Simulation summary

formula & space group & system & method & remark & result & experimental value \\
\hline
GaAlPBi & Pmm2 & - & DFT-PBE & - & lattice constant a 4.187 Å; unit cell dimension b 4.206 Å; lattice parameter c 6.016 Å; density 5.278 g cm⁻³; ⟨dNN⟩ 2.522 Å & - \\
WReS4 & P-6m2 & - & DFT-PBEsol & doubtful: it includes the strain energy of another functional's geometry & formation enthalpy -0.63 eV per atom & - \\
ordered Ge0.125Si0.875 & Pmm2 & +4.5% shear strain between [100] and [010] & GFN1-xTB (tight binding) & - & strain energy 4.643 meV per atom; shearing stress (τ) 1.484 GPa & - \\
MoAl3 & P4/mmm & - & PET-OMat-S (machine-learned potential) & - & volume per atom 16.0 A^3/atom & MoAl3 (Cm): volume 15.11 Å³/atom (diffraction) \\
NaLaZr2O6 & Amm2 & - & DFT-PBE & doubtful & conduction-band effective mass 0.94 m0 & - \\
ordered Sc0.5Al0.5N & P4/mmm & +1.5% shear strain between [100] and [001] & DFT-HSE06 & - & theoretical band gap 1.80 eV & - \\
TiTa & Pm-3m & - & PW91 & doubtful: it includes the strain energy of another functional's geometry & ΔE (vs. P-6m2 phase) -31.46 meV per atom & - \\
ordered AlP0.5Sb0.5 & P-4m2 & - & DFT-PBEsol & - & lowest q = 0 optical phonon frequency ν_opt (minus sign if imaginary) 92.16 cm⁻¹ & - \\
copper(I) iodide (CuI) & - & two-dimensional structure, +1.5% uniaxial strain in its plane, at right angles to a shortest lattice vector & HSEsol & - & theoretical direct band gap 3.376 eV & - \\
MoSTe & F-43m & - & revPBE & - & theoretical band gap 0.00 eV & - \\
Pb2SnNb3O9 & P-3m1 & - & DFT-PBEsol & - & lowest q = 0 optical phonon frequency ν_opt (minus sign if imaginary) -61.70 cm⁻¹ & - \\
face-centered cubic palladium & - & -1% biaxial strain in the (110) plane & DFT-PBEsol & - & density of states N(E) averaged over approximately EF ± 0.2 eV 2.100 states/eV per atom; average band velocity magnitude at EF 3.010 10⁵ m/s; strain energy 2.207 meV per atom; mean in-plane normal stress in the tension-positive convention -2.607 GPa & - \\
otavite (CdCO3) & R-3c & +4.5% biaxial strain in the (0001) plane, other dimensions held & DFT-PBEsol & - & static dielectric constant 12.1 & - \\
Ba4PbTi5O15 & P4/mmm & -1.5% uniaxial strain along [110] & DFT-PBE & - & strain energy 2.592 meV per atom; longitudinal stress in uniaxial tension (+) or compression (−) -4.087 GPa & - \\
perovskite yttrium chromite & - & no spin & AM05 & doubtful: it includes the strain energy of another functional's geometry & energy difference ΔE relative to the ferromagnetically initialised solution 950.6 meV per Cr atom & - \\
NaLiAg2Te2 & P-3m1 & - & DFT-PBE & - & volume per atom 24.6 A^3/atom & - \\